Simulation summary

CsKRbIrH6 (space group #216); MS1; V/N: 17 Å³/atom
ordered In0.4Ga0.6P0.8Sb0.2 (space group #160), -1.6% (0001) biaxial strain; DFT-r2SCAN; V/N: 24 Å³/atom
Ga2GeTe (space group #122), +3% (001) biaxial strain; optPBE-vdW; V/N: 29 Å³/atom
In2BP3 (space group I-4m2), +1.5% uniaxial strain along [001]; SOGGA; V/N: 20 Å³/atom
AlB2N2P (space group #119), -1.5% uniaxial deformation along [001]; MS2; V/N: 9 Å³/atom
SrLaO4 (space group #8), +2.25% (100) biaxial strain; SOGGA; V/N: 16 Å³/atom
Y2PdAg (space group #123), +1% (110) biaxial strain; PET-OMat-S (machine-learned potential); V/N: 23 Å³/atom
TiAuIn2 (space group #123); DFT-HSE06; V/N: 19 Å³/atom
ordered Sn0.25Si0.25Ge0.5 (space group #160), -1.5% (0001) biaxial strain; rev-vdW-DF2; V/N: 25 Å³/atom
B4PBiSb2 (space group #160); r2SCAN0; V/N: 17 Å³/atom
ordered In0.6Ga0.4P0.4Sb0.6 (space group #160); DFT (LDA); V/N: 28 Å³/atom
BaGa2O4 (barium gallate) (space group #88); DFT-r2SCAN; V/N: 14 Å³/atom
ScAuAg (space group #107), -1% uniaxial deformation along [110]; DFT-HSE06; V/N: 18 Å³/atom
ordered Zn0.2Cd0.8S0.4Se0.6 (space group #160), +1% (0001) biaxial strain; DFT-r2SCAN; V/N: 27 Å³/atom
In5AlAs6 (space group #156), -2.25% uniaxial deformation along [1-100]; N12; V/N: 27 Å³/atom
Zr2NbCo2 (space group #71); DFT-r2SCAN; V/N: 17 Å³/atom
TiNbGaC (space group #164); DFT-PBEsol; V/N: 14 Å³/atom
AgCd2AlTe4 (space group #121), P = 1.5 GPa; DFT (LDA); V/N: 30 Å³/atom
zinc-blende ZnS (space group #216), -1% uniaxial deformation along [001]; SCAN+rVV10; V/N: 19 Å³/atom [lab value: unstrained ZnS (F-43m): volume = 20.51 Å³/atom (diffraction)]
InAlBSb3 (space group #31); r2SCAN+D3(BJ)-ATM; V/N: 27 Å³/atom
VCuAl2 (space group #123); DFT-r2SCAN; V/N: 13 Å³/atom
rhombohedral LaCuO3, +2.4% uniaxial deformation along [11-20]; WC; V/N: 11 Å³/atom [lab value: unstrained LaCuO3 (R-3c): volume = 11.54 Å³/atom (diffraction)]
Mg3Zn3S4Se2 (space group #156); PET-MAD-S 1.6 (machine-learned potential); V/N: 22 Å³/atom
ordered Ta0.5Nb0.5W (space group #225); HISS; V/N: 17 Å³/atom